Computed values

According to AM05, CoAl3 (space group Pm-3m) (remark: without LO-TO splitting) has a highest zone-center phonon of 414 cm⁻¹.

At the MACE-MPA-0 (machine-learned potential) level, LuTiSO6 (space group P312) shows a volume of 10.8 Å³ per atom.

According to GFN1-xTB (tight binding), ordered Ge0.1Si0.9 (space group R3m, no. 160) has a computed smallest direct gap of 1.142 eV.

At the r2SCAN+rVV10 level, Y2HfSiO7 (space group Cm, no. 8) (remark: doubtful) shows a hole mass (harmonic mean over directions) of 4.436 m_e.

At the GFN1-xTB (tight binding) level, a two-dimensional crystal of MoS2 (biaxially strained in plane by +1%) shows a computed smallest direct gap of 1.299 eV.

According to PET-OMat-S (machine-learned potential), Mg2WB6 (space group P6/mmm, no. 191) has a volume of 9.3 Å³ per atom.

According to SevenNet-l3i5 (machine-learned potential), Hf2GeSiO8 (space group I-4) has a volume of 10.2 Å³ per atom.

According to PBE+D3(BJ), ordered Mo0.5W0.5S2 (space group P-3m1, no. 164) has a density of 6.517 g/cm³, a mean distance to the nearest neighbour of 2.403 Å, a lattice constant a of 3.151 Å, a lattice constant c of 24.19 Å and a mean distance from the W site to its 6 nearest neighbours of 2.407 Å.

According to PBEsol0, zinc blende CdSe (space group F-43m, no. 216) ((111) in-plane biaxial strain of -1.5%) has a computed band gap of 1.78 eV. When unstrained CdSe (sphalerite, F-43m) is measured, the band gap is 1.7 eV (300 K, direct).

According to rev-vdW-DF2, 1T-CrTe2 (space group P-3m1) has a magnetic moment of 0.81 μB per atom. Experimentally, it has a saturation moment per atom of 0.5667 μB.

According to GGA-PBE, a sheet of Ga6Te3Se2S (+2% biaxial strain in its plane) (remark: doubtful) has an ionization energy of 5.63 eV.

According to PET-MAD-S 1.6 (machine-learned potential), ordered Hf0.5Zr0.5O2 (space group I41/a, no. 88) (+1.6% strain along [001], no Poisson relaxation) has an energy relative to the unstrained cell of 2.742 meV/atom and a uniaxial stress, positive in tension of 4.647 GPa.